Calculated properties

crystal	space group	case	theory	remark	result	lab value
Zn2CoV2O8	Cmce, no. 64	-	r2SCAN+U	the magnetic order is undecided	largest atomic magnetic moment 2.59 μB; spontaneous magnetization 0.24 T; energy of the lowest non-ferromagnetic order relative to the ferromagnetic state 0.0 meV per magnetic atom	-
Fe2AlB2	Cmmm	(101) surface	r2SCAN meta-GGA	-	workfunction 4.8 eV	-
Ca2Zn3SeS4	I-4m2	-	HSE06 hybrid DFT	-	magnetic moment per atom 0.0 μ_B/atom	-
Y4Te2SeS4	C2/m, no. 12	-	r2SCAN+rVV10	-	atomic volume 26 A^3/atom	-
HfSi2O6	C2/c, no. 15	-	r2SCAN meta-GGA	-	magnetic moment per atom 0.0 μ_B/atom	-
Ca2GaSi3	Imm2, no. 44	-	anisotropic Eliashberg theory in PBEsol	-	Tc obtained by solving the anisotropic Eliashberg equations 1.9 K	-
ε-titanium(II) oxide	-	-	r2SCAN meta-GGA	-	atomic volume 10 A^3/atom	TiO (Fm-3m): volume = 9.89 Å³/atom (diffraction)
Cu2Nb8O21	C2/m, no. 12	-	r2SCAN, of the electrons alone, at long wavelengths	-	optical birefringence 0.180; index of refraction 2.721	-
Ag2GeTeS2	Cmc21, no. 36	-	r2SCAN+rVV10	-	incompressibility 55 GPa	-
LaAgIn5	P4/mmm, no. 123	(111) surface	DFT (PBEsol)	-	γ_surf 0.7 J m⁻²	-
buetschliite (K2Ca(CO3)2)	-	-	rev-vdW-DF2	-	atomic volume 14 A^3/atom	volume = 13.76 Å³/atom (diffraction)
Be2Si2As3P	C2	temperature: 300, mass of: P, mass: 74.9	Boltzmann equation in the hybrid HSE06, with P's mass set to 74.9	-	direction-averaged lattice thermal conductivity κ_lat at 300 K from the HSE06 phonon BTE with one element's atomic mass altered 143.11 W m⁻¹ K⁻¹; largest eigenvalue of the κl tensor at 300 K (Peierls–Boltzmann equation, HSE06, mass of one species rescaled) 153.42 W m⁻¹ K⁻¹; phonon thermal conductivity κph in the lowest-κ direction at 300 K, from the Boltzmann equation with the HSE06 hybrid functional and a modified mass for one element 137.82 W m⁻¹ K⁻¹; lattice thermal conductivity anisotropy ratio κ_max/κ_min at 300 K (BTE, HSE06, one element's mass changed) 1.11; average isotopically pure lattice thermal conductivity at 300 K (BTE, HSE06, atomic mass of one element changed) 144.68 W m⁻¹ K⁻¹; HSE06-BTE average phonon linewidth normalized by frequency at 300 K with mass substitution on one element 0.18 %	-
Mg4CdSe5	P3m1, no. 156	temperature: 900, carriers: electrons, doping: 19	r2SCAN's bands with HSE06's correction to the gap (with spin-orbit coupling)	-	calculated band gap with SOC 2.47 eV	-
Ta8W	I4/mmm, no. 139	(110) surface	r2SCAN+rVV10	-	γ_surf 2.9 J m⁻²	-
Sc2TiIr5B2	P4/mbm, no. 127	-	r2SCAN+rVV10, from the optical spectrum	-	Drude plasma energy ħω_p 3.47 eV	-
ZrRhSi	Pnma, no. 62	spin-orbit: if heavy	linear response in r2SCAN	-	r2SCAN electron-phonon coupling constant λ including any spin-orbit correction 0.58	-
InSiS3	P-31m	-	r2SCAN meta-GGA	-	r2SCAN electron-phonon coupling constant λ at a doping of 0.05 holes per atom 0.435; r2SCAN logarithmically averaged phonon energy ħω_log at a doping of 0.05 holes per atom 19.1 meV; r2SCAN superconducting transition temperature from anisotropic theory with 0.05 holes per atom 1.3 K; superconducting critical temperature Tc at a hole concentration of 0.05 per atom in r2SCAN 1.2 K	-
MgFeCrO4	P4122, no. 91	-	r2SCAN+U	-	formation energy per atom -2.4 eV atom⁻¹	-
Si2BP	I-42d	-	HSE06, without spin-orbit coupling	-	calculated energy gap of the photodiode's absorbing layer 0.94 eV	-
KAuSe2	P4/mbm, no. 127	(100) surface	r2SCAN+rVV10	-	γ_surf 0.3 J m⁻²	-
Sc4V2O9	P-3c1, no. 165	-	derived from Berry phases for the Born charges (r2SCAN+U)	-	maximum principal-axis Born charge Z* for V 3.70 e	-
chalcopyrite zinc silicon diphosphide	-	-	AMSET without the carriers' screening of phonons (r2SCAN's bands fitted to HSE06's, with spin-orbit coupling)	-	hole mobility at 900 K (AMSET) 41 cm² V⁻¹ s⁻¹; maximum p-type power factor at 900 K from AMSET 57.5 μW/(cm K²); AMSET thermopower at 900 K for 10¹⁹ cm⁻³ hole doping 498 μV/K; maximum p-type thermoelectric figure of merit at 900 K (assumed κL) 1.92; AMSET hole mobility along the second-best axis at 900 K 40 cm² V⁻¹ s⁻¹; 1/τ_POP (holes, pure crystal, 900 K) 62.7 per ps	-
TiFeCoAl	F-43m, no. 216	(311) surface, non-spin-polarized	r2SCAN+rVV10	may be polar	γ_surf 3.7 J m⁻²	-
Mg2SnGeN4	Pmn21, no. 31	(010) surface	r2SCAN meta-GGA	-	ionization potential (IP) 4.9 eV	-
LaHBr2	P63/mmc, no. 194	-	HSE06 with spin-orbit coupling	-	calculated band gap 4.9 eV	-
NiWO4	P2/c	-	HSE06 hybrid DFT	-	band strength A of the most intense infrared absorption with the HSE06 hybrid functional 1429 km/mol per formula unit; ΣI_IR/V (all modes, HSE06) 97.12 km/mol per Å³; HSE06 intensity of the strongest IR band as a share of the total IR intensity 23 %; highest zone-centre vibrational wavenumber from HSE06, excluding the LO shift 915 cm-1	highest zone-centre phonon = 887 cm⁻¹ (powder, Raman scattering)
ScHf3Zr2	P-62m, no. 189	-	r2SCAN meta-GGA	-	rigidity modulus 55 GPa; modulus of elasticity in tension 139 GPa	-
NaZnP	P4/nmm, no. 129	-	r2SCAN meta-GGA	-	atomic volume 18 A^3/atom	-
Pb4RhSb3O13	R3m, no. 160	-	r2SCAN meta-GGA	-	incompressibility 148 GPa	-
Al5As3S3	Cm	-	r2SCAN meta-GGA	-	atomic volume 22 A^3/atom	-
Hf4MnN2	Cmcm, no. 63	-	r2SCAN meta-GGA	-	rigidity modulus 124 GPa; modulus of elasticity in tension 301 GPa	-
V3O7(OH)	P21/m, no. 11	-	r2SCAN, of the electrons alone, at long wavelengths	-	optical birefringence 0.520; index of refraction 2.197	-